Simulation summary

Task: estimate the PBEsol result for TaMoIr₂Co₄ intermetallic (#38).
Answer: E_form -0.29 eV atom⁻¹

Task: estimate the r2SCAN result for ordered Hg₀.₆Mg₀.₄Te (#166) (remark: doubtful: it includes the strain energy of another functional's geometry).
Answer: E_form -0.35 eV atom⁻¹

Q: What does PBEsol give for FrKNaP (P-3m1)?
A: The E_form is -0.25 eV atom⁻¹.

Q: What does PBEsol give for Zr3C4 (Immm)?
A: The E_form is -0.15 eV atom⁻¹.

Task: estimate the PBEsol result for ordered HfAuAl₁.₅Ga₀.₅ (#69).
Answer: E_form -0.52 eV atom⁻¹

Task: estimate the rVV10 result for SbSe2 (R-3m) (remark: doubtful: it relaxed to a cell whose proportions differ from the given one's by over 8%).
Answer: E_form -0.12 eV atom⁻¹

Task: estimate the SevenNet-0 (machine-learned potential) result for the potassium thallium bromide KTlBr₂ (#166).
Answer: E_form -1.43 eV atom⁻¹

Q: What does rev-vdW-DF2 give for the iron arsenide FeAs (#109)?
A: The E_form is -0.02 eV atom⁻¹.
Experiment gives FeAs (westerveldite, Pnma) a formation enthalpy of -43.51 kJ/mol, or -0.2255 eV/atom (298.15 K).

Q: What does r2SCAN give for the nickel iridium silicide Ni₃Ir₂Si₅ (#12)?
A: The E_form is -0.32 eV atom⁻¹.

Task: estimate the HSE06 result for GaB₃N₃As (#156) (remark: doubtful: it includes the strain energy of another functional's geometry).
Answer: E_form -0.19 eV atom⁻¹

Q: What does r2SCAN+rVV10 give for ZrCu2Sb (P63/mmc)?
A: The E_form is -0.21 eV atom⁻¹.

Task: estimate the PBEsol result for cubic Ba₂BiTaO₆.
Answer: E_form -2.63 eV atom⁻¹

Q: What does rev-vdW-DF2 give for ordered ZrS₀.₅Te₁.₅ (#6)?
A: The E_form is -1.09 eV atom⁻¹.

Q: What does PBEsol give for ordered AgGaS₀.₅Se₁.₅ (#1) (P1-type order, 50% pairs of dissimilar atoms)?
A: The E_form is -0.32 eV atom⁻¹.

Task: estimate the r2SCAN+D3(BJ)-ATM result for C₇H₄BrNS (#4).
Answer: E_form 0.02 eV atom⁻¹

Task: estimate the HSE06 result for WTaMoNi5 (Cm).
Answer: E_form 0.12 eV atom⁻¹

Q: What does rSCAN give for Fe₄RhGa₅ intermetallic (#123) (remark: doubtful: it includes the strain energy of another functional's geometry)?
A: The E_form is -0.04 eV atom⁻¹.

Q: What does PBEsol give for CsCl-type YSb (#221)?
A: The E_form is -0.88 eV atom⁻¹.
In the lab, YSb (Fm-3m) shows a formation enthalpy of -1.292 eV/atom (powder, high-temperature direct synthesis calorimetry).

Q: What does mBEEF give for Nb₂CoRu₃ intermetallic (#65) (remark: doubtful: it includes the strain energy of another functional's geometry)?
A: The E_form is -0.20 eV atom⁻¹.

Q: What does PBEsol give for Ba₈Cu₃Au₃Zn₂ intermetallic (#1)?
A: The E_form is -0.28 eV atom⁻¹.

Q: What does HSE06 give for Ni₂AgAl₄ intermetallic (#160)?
A: The E_form is -0.18 eV atom⁻¹.

Task: estimate the r2SCAN result for Sr₂CuO₂Cl₂ (#139).
Answer: E_form -2.38 eV atom⁻¹

Task: estimate the HSE06 result for the strontium selenide Sr₂Se₃ (#2).
Answer: E_form -1.70 eV atom⁻¹

Q: What does PBEsol give for the magnesium lead tin sulfide MgPb₃Sn₂S₆ (#156)?
A: The E_form is -0.64 eV atom⁻¹.